First-principles data

GGA-PBEsol run on hcp iridium in P6_3/mmc, -2% (0001) biaxial strain (remark: without LO-TO splitting) finished: ω_max(Γ) = 201 cm^-1
PET-OMat-S (machine-learned potential) run on niobium nitride in P6_3mc finished: formation energy = -0.72 eV atom⁻¹ [measured: NbN (phase not stated): formation enthalpy -56.2 kcal/mol (298 K)]
PET-OMAD-S (machine-learned potential) run on CGe2PbSi2 in Cm finished: formation energy = 0.31 eV atom⁻¹
LDA run on Na3MoI6 in Fm-3m, at 15 GPa finished: calculated band gap = 0.00 eV
GW (G0W0@PBE) run on BiSbS3 in R3m (remark: doubtful: differences from other cells or methods may come from unequal k-meshes, smearings or other settings) finished: calculated minimum vertical band gap = 0.646 eV
SCAN run on FeNi in Pm-3m (remark: doubtful: it includes the strain energy of another functional's geometry) finished: formation energy = -0.01 eV atom⁻¹
GGA-PBEsol run on gallium nitride, -1.5% uniaxial strain parallel to [0001] (remark: doubtful) finished: longitudinal stress in uniaxial tension (+) or compression (−) = -5.014 GPa
GGA-PBE run on CoRuSi2 in P4mm finished: density of states within about 0.2 eV of the Fermi energy = 0.621 states/eV per atom, mean magnitude of the group velocity on the Fermi surface = 2.679 10⁵ m/s
GGA-PBEsol run on cobalt(II) oxide in Cmc2_1 finished: volume per atom = 10.5 Å3/atom [measured: CoO (Fm-3m): volume 9.65 Å³/atom (diffraction)]
GGA-PBEsol run on AgLaO7Ta2 in P4/mmm finished: volume per atom = 14.5 Å3/atom
LDA run on niobium ditelluride in R3m, 8 GPa finished: volume per atom = 22.1 Å3/atom [measured: NbTe2 (C2/m) at ambient pressure: volume 26.20 Å³/atom (diffraction)]
GGA-PBEsol run on ferric oxide in R-3c, -0.8% (0001) biaxial strain (remark: doubtful: the cells may be in different spin or electronic states, so their differences needn't come from the stated change) finished: volume per atom = 8.5 Å3/atom [measured: unstrained Fe2O3 (R-3c): volume 10.06 Å³/atom (diffraction)]
PBE+D3(BJ) run on S6SnW2 in P3m1, [1-100]–[11-20] shear strain: +4.5% finished: mean NN distance = 2.443 Å, d_min(S–first shell) = 2.418 Å, longest center-to-vertex distance in the S coordination polyhedron = 2.560 Å
RPBE run on C5Nb2Ta3 in R-3m, +2% uniaxial strain parallel to [11-20] finished: density of states within about 0.2 eV of the Fermi energy = 0.335 states/eV per atom
PBE+D3(BJ) run on MoSe2Te2W in P3m1, -2.4% uniaxial strain parallel to [1-100] finished: strain energy = 6.562 meV atom⁻¹, longitudinal stress in uniaxial tension (+) or compression (−) = -4.055 GPa
GGA-PBEsol run on HfWTi3C5 in R3m, -1.5% biaxial strain in the (0001) plane finished: density of states within about 0.2 eV of the Fermi energy = 0.211 states/eV per atom, strain energy = 8.988 meV atom⁻¹, average in-plane stress (tensile positive) = -9.437 GPa